Calculated properties

Within r²SCAN+rVV10, In2ZrF6 (space group P-3m1) (-2.4% biaxial strain in the (0001) plane) (remark: without LO-TO splitting) is found to have a top zone-centre optical mode of 575 cm^-1. delafossite CuFeO₂ was studied in HSE06 (remark: without LO-TO splitting), where its top zone-centre optical mode equals 700 cm^-1. In experiments on it, the highest zone-centre phonon is 692.3 cm⁻¹ (rhombohedral delafossite, single crystal, Raman spectroscopy). triclinic CuAg₃Si₂Se₆ (space group P1, #1) (at 1.5 GPa) was studied in PBEsol (remark: without LO-TO splitting), where its top zone-centre optical mode equals 452 cm^-1. rhombohedral AuSnAs (space group R3m, #160) was studied in PET-OMat-S (machine-learned potential) (remark: without LO-TO splitting), where its top zone-centre optical mode equals 252 cm^-1.